First-principles data

According to PBE, Ba3Mo4Rh2P6 [#139] has a volume per atom of 21 Å³ per atom.
According to r²SCAN, a (1 1 0) slab of Rh3In3Sn4 [#229] (different surface termination) has a surface energy γ of 1.0 J/m2.
According to VASP (PBEsol with hybrid band edges), 10^18 cm⁻³ P-doped ZnTe from growth at 500 °C and anion share 0.6 has a decimal logarithm of the hole number density per cubic centimetre of 17.87, an acceptor level measured from the valence-band edge of 0.0447 eV, a log₁₀(compensating charge density/cm⁻³) of 13.03 and a thermodynamic supersaturation of 0.197 eV.
According to r²SCAN, α-sodium aluminum dioxide has a modulus of rigidity (G) of 107 GPa and a Young's modulus E of 260 GPa.
At the DFT code (r2SCAN) level, a crystal of GaAs with zinc doping of 10^20.44 per cm³, thermally annealed at 550 °C following 1000 °C growth at anion share 0.55 under hydrogen at 10^−1 bar shows a decimal logarithm of the hole number density per cubic centimetre of 20.44, an acceptor level measured from the valence-band edge of 0.0222 eV and a thermodynamic supersaturation of -0.237 eV.
According to PBEsol, a recoiling cadmium atom in −2.5%-strained InAs has a relaxation volume of the defect pair of -21.3 Å^3.
According to r²SCAN, DyNi2BeSi [I4mm] (remark: 4f moments left out; the magnetic order is undecided) has a magnetic moment of 0.1 μB per atom.
According to r2SCAN+rVV10, a (2 1 0) slab of CsCa(CN)3 [#225] (remark: perhaps lowered by a distortion) has a surface energy γ of 0.3 J/m2.
At the DFT code (PBE) level, the Σ3(112) W GB doped with two C atoms shows an excess energy per unit grain boundary area of -1.56 J/m2 and a grain boundary excess volume per unit area of 0.462 Å.
According to PBE, La3InB [Pm-3m] has a magnetic moment of 0.0 μB per atom.
According to r²SCAN, Li2BaCaH6 [#8] has a magnetic moment of 0.0 μB per atom.
At the DFT code (r2SCAN) level, 10^19.5 cm⁻³ Be-doped GaAs from growth at 900 °C and anion share 0.4 shows a decimal logarithm of the hole number density per cubic centimetre of 19.50, a log₁₀(compensating charge density/cm⁻³) of 12.8 and a thermodynamic supersaturation of -0.568 eV.
At the a learned potential, on a structure that the potential relaxed and DFT didn't level, SrPrFeSi5 [Amm2] shows a MLIP-relaxed volume (no DFT relaxation) of 18.32 Å³ per atom, a formation energy from a machine-learning potential on its own relaxed structure without DFT relaxation of -0.417 eV per atom and a ML-potential decomposition energy (negative if stable, structure relaxed by the potential and not by DFT) of 76 meV/atom.
At the VASP (PBEsol with hybrid band edges) level, Ga-doped (10^19.83 cm⁻³) GeSi with x_Si = 35% and a growth temperature of 900 °C shows a decimal logarithm of the hole number density per cubic centimetre of 19.83 and an acceptor level measured from the valence-band edge of 0.0204 eV.
According to evGW0, Ruddlesden-Popper caesium tetrachlorocadmate has a theoretical VBM–CBM gap of 6.0 eV. Experiment gives Cs2CdCl4 (Ruddlesden-Popper n=1, I4/mmm) an optical gap of 4.91 eV (nanostructure, 11 nm, diffuse reflectance UV-vis).
At the r²SCAN level, LuTaOs2 [#225] shows an E_f of -0.4 eV per atom.
According to RPBE, a (0001) slab of Pt2InSn2 [#194] has a H adsorption energy (RPBE) of 0.16 eV.
According to r²SCAN, Si: the Si(001) surface with 2 N, 1 O and 1 H added, and 1 Si removed, structure a4f394 has a total energy change from the initial state of -1.83 eV.
At the r2SCAN+rVV10 level, MgGaCl3 [#148] shows a magnetic moment of 0.0 μB per atom.
According to r²SCAN, Y2GaH2 [#164] has a volume per atom of 17 Å³ per atom.
At the r²SCAN level, dipotassium zinc diphosphate [#5] shows a ρ of 2.83 g cm⁻³ and an atomisation energy per atom of 4.79 eV per atom.
At the VASP (mBJ) level, 20 µm of 2H-AlGaN2, doped to 1.2e16 cm⁻³ shows a reverse bias at breakdown of 5850 V, a peak E-field at breakdown of 5.41 MV/cm, a log10 of the tunneling current density at breakdown of -7.06 A/cm² and an electron drift velocity at the breakdown field of 0.698 10⁷ cm/s.
According to r²SCAN, GdPt7Pb2 [#139] has an E_f of -0.5 eV per atom.
According to r²SCAN, CuRhTa2S4 [P-1] (no spin) has an E_f of -0.8 eV per atom.
According to PBEsol, Ga knocked out of GaP at +0.2% strain has a FP formation energy of 5.41 eV and a relaxation volume of the defect pair of -1.11 Å^3.
At the r²SCAN level, zinc chromate(VI) [#63] shows a ρ of 4.21 g cm⁻³, a signed distance to the hull of all other phases (positive above) of -51 meV/atom and an atomisation energy per atom of 4.49 eV per atom.
At the r²SCAN level, rock-salt CsBr [Fm-3m] shows an E_f of -2.0 eV per atom. Experiment gives CsBr (CsCl type, Pm-3m) a formation enthalpy of -94.3 kcal/mol, or -2.04 eV/atom (298 K).
At the DFT code (PBE) level, MoC/HfO2 (2.4 nm)/SiO2 (0.7 nm) gate stack with 3 vacancies in the oxygen plane and 4 in the contact plane shows a gate threshold voltage of 0.130 V, a log10(JG) of -5.78 A/cm², a channel charge per unit area of 7.98 10¹²/cm², an effective work function (EWF) of 4.34 eV and an ideal work of separation of 7.29 J/m2.
At the G0W0@r2SCAN level, spinel sodium wolframate shows a lowest direct r2SCAN+G0W0 bandgap of 7.87 eV and an Eg,dir − Eg (G0W0 on r2SCAN) of 0.00 eV.
At the RPBE level, a (1 1 1) slab of NiZnSb [#216] shows an activation barrier Ea for dissociating gaseous NH3 on the surface, calculated with the RPBE functional of 0.78 eV, a ΔE‡(NH3* dissociation, RPBE) of 1.19 eV, a RPBE transition-state energy for NH3 dissociation of 0.78 eV, a ΔE_ads of undissociated NH3 at the RPBE level of -0.41 eV and a DFT-RPBE energy of side-by-side NH3 dissociation products of 0.00 eV.
According to r²SCAN, TaO(AsO4) [#19] has a ρ of 5.23 g cm⁻³, a signed distance to the hull of all other phases (positive above) of -56 meV/atom and an atomisation energy per atom of 5.80 eV per atom.
At the r²SCAN level, t-barium tin tetrafluoride shows a ρ of 5.29 g cm⁻³, a signed distance to the hull of all other phases (positive above) of -26 meV/atom and an atomisation energy per atom of 4.81 eV per atom. When BaSnF4 (P4/nmm) is measured, the density is 5.15 g/cm³ (tetragonal, X-ray density).